First-principles data

Crystal; Space group; System; Method; Volume [Å³/atom]; expt.
Sr2Zn3Ga4Pb; P-4m2; -0.8% uniaxial strain along [110]; PET-MAD-S 1.6 (machine-learned potential); 21.8; -
Sr₇Bi₃O₂; I4/mmm; -; vdW-DF-C09; 29.1; -
TaW4ZrN6; P-6m2; -; MACE-MPA-0 (machine-learned potential); 10.4; -
C52H32N6; P-1; -; rVV10; 10.1; volume = 10.63 Å³/atom (295 K, diffraction)
C₇H₃F₂Bi; P2₁/m; -; HSE06+D3(BJ); 13.1; -
CeAg₃Sb₂; P3̄m1; -; SevenNet-0 (machine-learned potential); 23.4; -
C₆H₅NO₃; P2₁/m; at 2 GPa; PET-OMAD-S+D3(BJ) (machine-learned potential); 8.5; C6H5NO3 (P21/m) at ambient pressure: volume = 9.91 Å³/atom (125 K, diffraction)
SrMg₂Cd₂; I4/mmm; -; r2SCAN; 27.4; -
LiNaBi2Te4; P2/m; -; PBEsol; 30.4; -
V2ReS6; Cm; -; rVV10; 17.5; -
CoRuCuAl₂; P4mm; -; PET-MAD-S 1.6 (machine-learned potential); 12.3; -
NiBiNO; P4/nmm; at 3 GPa; N12; 12.7; -